tetragonal Pb2HfSnO6 (space group I4mm) (under an applied pressure of 2 GPa) was studied in SevenNet-0 (machine-learned potential), where its V/N equals 14.1 A^3/atom.

Within hybrid DFT (HSE06), orthorhombic TiSiO4 (space group Pmn21) is found to have a computed band gap Eg of 3.17 eV.

HfO2 (space group P42/nmc) (+2.4% uniaxial strain along [001], other dimensions held) was studied in WC, where its computed direct band gap equals 4.619 eV. In experiments on unstrained HfO2 (phase not stated), the smallest direct gap is 5.9 eV.

Within DFT-PBEsol, monoclinic Sc2YGa3N6 (space group Pm) is found to have an electron effective mass of 0.34 mₑ.

orthorhombic ordered CdSe0.5Te0.5 (space group Pmn21) (+6.75% shear deformation between [001] and [100]) was studied in DFT (r2SCAN), where its mean nearest-neighbour distance equals 2.702 angstrom, its shortest center-to-vertex distance in the Te coordination polyhedron equals 2.808 angstrom and its maximum first-shell bond length around tellurium equals 2.834 angstrom.

Within RPBE, tetragonal YTaO4 (space group P-4m2) (under an applied pressure of 4.5 GPa) is found to have a computed direct band gap of 3.011 eV. Experimentally, YTaO4 (C2/c) at ambient pressure has a band gap of 5.0 eV (transmittance).

LaCu2 (space group P6/mmm) (at 3 GPa) was studied in PET-OMat-S (machine-learned potential), where its V/N equals 19.8 A^3/atom. In experiments on LaCu2 (P6/mmm) at ambient pressure, the volume is 20.76 Å³/atom (diffraction).

orthorhombic Co5AuSn2 (space group Amm2) (in the Pd5AuSn2 lattice) was studied in DFT-PBEsol, where its mean nearest-neighbour distance equals 2.500 angstrom and its average nearest-neighbor distance at the 12-coordinate Co site equals 2.823 angstrom.

Within DFT-PBE, pyrophanite (MnTiO3) is found to have a V/N of 10.9 A^3/atom. When it is measured, the volume is 10.89 Å³/atom (diffraction).

Within DFT-PBE, orthorhombic TaMoIrAg (space group Pmm2) (remark: without LO-TO splitting) is found to have a top zone-centre optical mode of 225 cm⁻¹.

Within PBE0@PBE, tetragonal gamma-LiAlO2 (-1.6% biaxial strain parallel to (001)) is found to have a computed band gap Eg of 7.31 eV.

Within DFT-PBEsol, GeSi2N4 (space group Pm) (+0.8% uniaxial strain along [001]) is found to have a V/N of 11.1 A^3/atom.

Within DFT-PBE, tetragonal Al3Sb2P (space group I-4m2) is found to have a computed direct band gap of 0.820 eV.

Y4MgZnSe8 (space group F-43m) (at 1 GPa) was studied in PBE0@PBE, where its computed direct band gap equals 2.244 eV.

tetragonal CaMnBi2 (space group P4/nmm) (-3% biaxial strain parallel to (110)) was studied in DFT-PBEsol, where its V/N equals 24.9 A^3/atom. Experimentally, unstrained CaMnBi2 (P4/nmm) has a volume of 28.05 Å³/atom (diffraction).

Within DFT (r2SCAN), W4Cr (space group R-3m) (-3% biaxial strain in the (11-20) plane, other dimensions held) is found to have a density of states N(E) averaged over approximately EF ± 0.2 eV of 0.466 states/eV per atom, an energy relative to the unstrained structure of 66.70 meV per atom and a mean in-plane stress (negative in compression) of -25.50 GPa.

Within DFT-PBE, hexagonal La2O3 (space group P6/mmm) (initialized in the P321 phase) is found to have a V/N of 23.1 A^3/atom. Experiment gives La2O3 (Ia-3) a volume of 18.62 Å³/atom (diffraction).

hexagonal ordered In0.5Ga0.5S (space group P-6m2) was studied in PBE+D3(BJ), where its compression modulus equals 32 GPa.

Within DFT-PBE, trigonal Ag7In3 (space group P3m1) (+1.6% [0001] uniaxial strain) (remark: doubtful: the k-mesh, or the interpolation on it, may be too coarse) is found to have a strain averaged over the two transverse directions of -0.491 %.

Within DFT-PBE, KNiFeAs2 (space group I-4m2) is found to have a unit-cell parameter a of 3.801 angstrom, a cell parameter along the c axis of 13.85 angstrom, a ρ of 5.037 g cm⁻³ and a mean nearest-neighbour distance of 2.548 angstrom.

AlB3As4 (space group Pmm2) (at 1.5 GPa) was studied in r2SCAN+D3(BJ), where its computed direct band gap equals 0.813 eV.

Within PET-OMat-S (machine-learned potential), hcp Mg (space group P63/mmc) is found to have a V/N of 22.7 A^3/atom. Experimentally, Mg (P63/mmc) has a volume of 23.79 Å³/atom (diffraction).

Within DFT-PBE, antifluorite Li2Se (space group Fm-3m) is found to have a V/N of 18.1 A^3/atom. In the lab, it shows a volume of 18.05 Å³/atom (diffraction).

Within EAM (force field), trigonal FeCoPd (space group P3m1) is found to have a G_VRH of 52.78 GPa, a Young's modulus E in the Hill approximation of 143.1 GPa, an elastic stiffness constant C11 of 263.9 GPa, an elastic stiffness constant C12 of 130.5 GPa, an elastic stiffness constant C13 of 106.0 GPa and an elastic stiffness constant C33 of 275.0 GPa.

monoclinic NiP2 (-0.8% biaxial strain parallel to (100)) was studied in DFT-PBEsol, where its V/N equals 14.1 A^3/atom. Measurements on unstrained NiP2 (C2/c) find a volume of 14.50 Å³/atom (diffraction).

AuAl (space group R-3m) was studied in DFT-PBEsol, where its density of states N(E) averaged over approximately EF ± 0.2 eV equals 0.347 states/eV per atom, its average vF equals 10.46 10⁵ m/s, its G_VRH equals 21.47 GPa, its Young's modulus E in the Hill approximation equals 60.70 GPa, its elastic stiffness constant C11 equals 113.4 GPa and its elastic stiffness constant C12 equals 100.6 GPa.

Within DFT (r2SCAN), a sheet of GeCl2 is found to have an EA of 4.20 eV.

tetragonal ScTiN2 (space group P4/mmm) was studied in DFT (LDA), where its V/N equals 9.9 A^3/atom.

hexagonal SrHfCu10 (space group P6/mmm) was studied in SevenNet-l3i5 (machine-learned potential), where its compression modulus equals 110 GPa.

trigonal ordered Si1.5Ge0.5C (space group P3m1) was studied in WC, where its density of states N(E) averaged over approximately EF ± 0.2 eV equals 0.255 states/eV per atom.

InGa2N2As (space group I-4m2) was studied in PBE+D3(BJ), where its E_form equals -0.09 eV/atom.

Within DFT (LDA), monoclinic ordered Cd0.5Zn0.5WO4 (space group P2) (-3% [010] uniaxial strain) is found to have a unit-cell parameter a of 4.847 angstrom, a unit-cell parameter b of 5.596 angstrom, a cell parameter along the c axis of 5.004 angstrom, a ρ of 8.242 g cm⁻³, a mean nearest-neighbour distance of 1.886 angstrom and a shortest center-to-vertex distance in the Zn coordination polyhedron of 2.037 angstrom.